Simulation summary

CaLaGaO4 (space group Cmc21) by r2SCAN (remark: without LO-TO splitting) → top optical phonon 766 cm⁻¹
Tl2BiIBr4 (space group Pnma) by r²SCAN+rVV10 (remark: without LO-TO splitting) → top optical phonon 157 cm⁻¹
TaBiO$_{4}$ (space group P2/c) by HSE06 (remark: without LO-TO splitting) → top optical phonon 772 cm⁻¹
Te$_{3}$O$_{5}$F$_{2}$ (space group P2$_{1}$) by r²SCAN+rVV10 (remark: without LO-TO splitting) → top optical phonon 795 cm⁻¹
Na$_{3}$Ge$_{2}$Cl$_{7}$ (space group P1) by r²SCAN+rVV10 (remark: without LO-TO splitting) → top optical phonon 269 cm⁻¹
Li2BaSiS4 (space group I-42m) by r2SCAN (remark: without LO-TO splitting) → top optical phonon 510 cm⁻¹
Al$_{2}$CuGe$_{2}$As$_{5}$ (space group C2) by r²SCAN+rVV10 (remark: without LO-TO splitting) → top optical phonon 366 cm⁻¹
Lu$_{2}$BaS$_{4}$ (space group P2/m) by r2SCAN (remark: without LO-TO splitting) → top optical phonon 309 cm⁻¹
corundum-type Nb$_{2}$Mg$_{4}$O$_{9}$ by HSE06 (remark: without LO-TO splitting) → top optical phonon 825 cm⁻¹
PbI$_{2}$ (space group R3m) by r²SCAN+rVV10 (remark: without LO-TO splitting) → top optical phonon 119 cm⁻¹ [measured: PbI2 (P-3m1): highest zone-centre phonon 93.97 cm⁻¹ (film, Raman spectroscopy)]
TlF (space group Cmcm) by r²SCAN+rVV10 (remark: without LO-TO splitting) → top optical phonon 243 cm⁻¹
Ag$_{5}$PS$_{4}$Cl$_{2}$ (space group Amm2) by r2SCAN (remark: without LO-TO splitting) → top optical phonon 510 cm⁻¹